Simulation summary

| compound | space group | system | functional | calculated smallest valence-to-conduction band gap at the same k-point [eV] | measured |
|---|---|---|---|---|---|
| cubic PbHfO3 | Pm-3m | - | DFT-LDA | 2.396 | PbHfO3 (perovskite, Pbam): band gap = 3.4 eV (optical measurement) |
| Pb2Bi2Se5 | P-3m1 | +2% biaxial strain in the (0001) plane | HSE06@PBE | 0.729 | - |
| scheelite-type SrMoO4 | I41/a | +2% uniaxial strain along [001] | HSE06@PBE | 5.540 | - |
| GaB3N3P | Pmm2 | - | DFT-LDA | 1.585 | - |
| ordered Sn0.2Si0.8C | P3m1 | [0001] axis strained by +2%, remaining dimensions unchanged | GLLB-SC | 2.972 | - |
| Sc2GaAlN4 | Pmm2 | - | HSE06 hybrid DFT | 2.980 | - |
| SnNF | F-43m | - | HSE06 hybrid DFT | 1.295 | - |
| TiSi3O8 | Cmmm | -2.4% biaxial strain in the (100) plane, other dimensions held | r²SCANh | 3.411 | - |